Computed values

- NiAs-type aluminum arsenide in P6_3/mmc: r²SCAN+rVV10 shear modulus 44 GPa, Young's modulus 113 GPa [expt.: AlAs (F-43m): shear modulus 44 GPa, Young's modulus 116 GPa]
- CaCu5-type lanthanum pentanickel: r²SCAN+rVV10 shear modulus 66 GPa, Young's modulus 172 GPa [expt.: shear modulus 55.5 GPa (single crystal), Young's modulus 162.8 GPa (0 K, resonant ultrasound)]
- WCr in Cmmm: r2SCAN meta-GGA shear modulus 134 GPa, Young's modulus 334 GPa
- CaAg2Zn3 in P6/mmm: r2SCAN meta-GGA shear modulus 32 GPa, Young's modulus 85 GPa
- indium gallium zinc oxide in Imma: r2SCAN meta-GGA shear modulus 74 GPa, Young's modulus 194 GPa
- NiRhTe4 in C2/m: r2SCAN meta-GGA shear modulus 20 GPa, Young's modulus 51 GPa
- Zr5S2 in C2/c: r2SCAN meta-GGA shear modulus 47 GPa, Young's modulus 124 GPa
- Ta4In in C2/m: r2SCAN meta-GGA shear modulus 61 GPa, Young's modulus 163 GPa
- Fe3Ni13 in P-6m2: r2SCAN meta-GGA shear modulus 102 GPa, Young's modulus 264 GPa
- ScHf4TaGe4 in P4/m: DFT (PBEsol) shear modulus 86 GPa, Young's modulus 214 GPa
- Ta4NbW4 in I4/mmm: r2SCAN meta-GGA shear modulus 69 GPa, Young's modulus 189 GPa
- La3Si2 in P4/mbm: r²SCAN+rVV10 shear modulus 32 GPa, Young's modulus 82 GPa
- Cu16Zn7MnSn8Se24S8 in P1: r2SCAN meta-GGA shear modulus 27 GPa, Young's modulus 72 GPa
- W31Mo in Fm-3m: r2SCAN meta-GGA shear modulus 160 GPa, Young's modulus 412 GPa
- Y2W3Ge4 in Pnma: r2SCAN meta-GGA shear modulus 94 GPa, Young's modulus 234 GPa
- Sr2Au3Cd5 in Cmc21: r²SCAN+rVV10 shear modulus 17 GPa, Young's modulus 46 GPa
- Ba8FeNb7O28 in Cm: r2SCAN meta-GGA shear modulus 14 GPa, Young's modulus 37 GPa
- Ba4Ga3Si in Pmm2: r2SCAN meta-GGA shear modulus 15 GPa, Young's modulus 38 GPa
- Cd3TeS2 in Fdd2: r²SCAN+rVV10 shear modulus 15 GPa, Young's modulus 42 GPa
- La4Ga2O9 in P21/c: r2SCAN meta-GGA shear modulus 49 GPa, Young's modulus 129 GPa
- spinel CdRh2O4: r²SCAN+rVV10 shear modulus 41 GPa, Young's modulus 115 GPa
- NiSi31B16P16 in C2: r2SCAN meta-GGA shear modulus 97 GPa, Young's modulus 231 GPa
- GdCu4Hg in F-43m: r2SCAN meta-GGA shear modulus 50 GPa, Young's modulus 131 GPa
- NbRu2Be in Fm-3m: r2SCAN meta-GGA shear modulus 85 GPa, Young's modulus 228 GPa